Calculated properties

Within HSE06, Mo2PtS6 [C2/m, #12] (at the lattice parameters of Sn2PtS6) is found to have a calculated band gap of 0.00 eV. MgRuAl [Pmmm, #47] was studied in N12, where its magnetic moment per atom equals 0.04 μB/atom. CrIrTe [Cmcm] (+1.2% shear strain between [010] and [001]) was studied in r2SCAN+rVV10, where its calculated band gap equals 0.00 eV. Sr3Ga2SnGe [Imm2, #44] was studied in r2SCAN, where its cell volume per atom equals 29.2 Å3/atom. Within r2SCAN, CsRbAu2F8 [Imm2, #44] is found to have a min. optical phonon freq. at Γ (imag. as negative) of 37.77 cm^-1, a mean high-frequency relative permittivity of 2.479 and a zero-frequency electronic refractive index (directional average) of 1.574. rock-salt CaO [Fm-3m] (-1% biaxial strain in the (111) plane) was studied in AM05, where its calculated smallest valence-to-conduction band gap at the same k-point equals 3.927 eV. Measurements on unstrained CaO (Fm-3m) find a smallest direct gap of 7.08 eV (assigned to Γ though others put the least direct gap at X, at an unstated temperature). Within PET-OMat-S (machine-learned potential), MgCaAuAg [F-43m, #216] is found to have a speed of sound (longitudinal, polycrystalline) of 2.867 km/s, a shear sound speed (polycrystalline) of 0.901 km/s and a θ_D from the mean sound velocity of 109.5 K. Within HSE06+D3(BJ), AsSb3Se4Te2 [Pm, #6] is found to have a cell volume per atom of 26.1 Å3/atom. CsRbNa2ZrTiO6 [Amm2, #38] was studied in PBEsol, where its CBM effective mass equals 1.33 mₑ. TaTiSi [Fmmm] was studied in PBEsol+DMFT, where its largest paramagnetic-state d-shell local moment at long times equals 0.086 μ_B, its largest instantaneous d-electron local moment equals 1.623 μ_B and its quasi-particle mass in units of the bare band mass equals 1.097. Within HSE12s, cubic magnesium silicide (3 GPa) is found to have a cell volume per atom of 20.1 Å3/atom. When Mg2Si (Fm-3m) at ambient pressure is measured, the volume is 21.34 Å³/atom (diffraction). SrCaZn [P4/nmm, #129] was studied in PET-MAD-S 1.6 (machine-learned potential), where its cell volume per atom equals 34.2 Å3/atom.